Calculations on a sheet of AlGa2N3 (Fmm2) (1 layer) with rVV10 yield an electron affinity (EA) of 3.15 eV.
Calculations on a 2D form of HfZr2SnSe8 (C2/m) (2 layers) with r2SCAN+rVV10 yield an electron affinity (EA) of 5.66 eV.
With DFT (LDA), we obtain for a sheet of WS2 (P63/mmc) (3 layers) an electron affinity (EA) of 4.31 eV. Experimentally, WS2 (R3m) has an electron affinity of 3.62 eV (film, 1 layer, inverse photoemission with UPS).
With HSE06@PBE, we obtain for the SnSSe(110) surface (Imma) (10.6 Å film) an electron affinity (EA) of 5.02 eV.
Calculations on the (001) surface of rock-salt KCl (Fm-3m) (9.3 Å film) with DFT-PBEsol yield an electron affinity (EA) of 1.22 eV. Experiment gives KCl (Fm-3m) an electron affinity of 0.38 eV (single crystal, additively coloured crystal with K colloids, 300-450 C, assuming metal work function 2.2 eV, electronic conductivity temperature dependence).
Calculations on a 2D form of Bi2Te3 (R-3m) (2 layers) with optB88-vdW yield an electron affinity (EA) of 4.67 eV. Experiment gives Bi2Te3 (R-3m) an electron affinity of 5.2 eV.
Calculations on the zinc-blende Si0.5Ge0.5(110) surface (7.8 Å film, hydrogen-capped) with DFT-PBEsol yield an electron affinity (EA) of 3.39 eV.
Calculations on the cubic AlN(110) surface (F-43m) (4.6 Å film) with DFT-PBEsol yield an electron affinity (EA) of 3.61 eV. As measured, AlN (P63mc) has an electron affinity of 1.9 eV.
With PBE+D3(BJ), we obtain for the GaAlAsSb(11-20) surface (R3m) (8.3 Å film) an electron affinity (EA) of 4.08 eV.
Calculations on the Pb3S2Se(010) surface (Immm) (12.0 Å film) with r2SCAN+rVV10 yield an electron affinity (EA) of 3.10 eV.
Calculations on the ordered Hf0.5Zr0.5O2(010) surface (Pmmn) (3.6 Å film) with DFT-PBE yield an electron affinity (EA) of 2.59 eV.
With DFT (LDA), we obtain for a 2D form of ordered Cd0.5Zn0.5Cl2 (C2/m) (1 layer) an electron affinity (EA) of 4.19 eV.
Calculations on the Ga5P2As2Sb(11-20) surface (R3m) (6.1 Å film) with DFT (LDA) yield an electron affinity (EA) of 4.88 eV.
With DFT-PBEsol, we obtain for the Ga2AsCl(100) surface (Pmn21) (7.9 Å film) an electron affinity (EA) of 4.08 eV.
Calculations on the In6As3SbP2(10-10) surface (P31m) (19.3 Å film) with AM05 yield an electron affinity (EA) of 4.04 eV.
Calculations on the (110) surface of rock-salt SrO (Fm-3m) (5.4 Å film) with DFT (LDA) yield an electron affinity (EA) of 2.09 eV. Experimentally, SrO (Fm-3m) has an electron affinity of 1 eV.